Calculated properties

PBE run on ordered PbS0.2Te0.8 (space group I4/mmm) finished: computed band gap Eg = 0.35 eV
PBEsol run on WCo3Si8 (space group Cmmm) finished: computed band gap Eg = 0.00 eV
PBE0 run on rock-salt calcium sulfide, (001)-plane biaxial strain: -0.75% finished: computed band gap Eg = 4.12 eV; vs measured: unstrained CaS (Fm-3m): band gap 4.41 eV
PBE run on ordered In0.5Ga0.5N (space group P-4m2) finished: computed band gap Eg = 0.35 eV; vs measured: In0.5Ga0.5N (alloy, wurtzite, P63mc): band gap 1.75 eV (film, 295 K, optical absorption)
PBE run on CdCrSe2 (space group R3m), -1% axial strain in the [11-20] direction finished: computed band gap Eg = 0.00 eV
HSE06@PBE run on AlB2P2As (space group Imm2), -1% uniaxial strain along [010] (remark: doubtful: the step to a band edge, which was taken from another method's bands, may not hold here) finished: computed band gap Eg = 0.99 eV
HSE06 run on ordered Hg0.5Cd0.5Se (space group P3m1), under 1 GPa pressure finished: computed band gap Eg = 0.23 eV
PBEsol run on Ge3N2O3 (space group Cmc21) finished: computed band gap Eg = 1.38 eV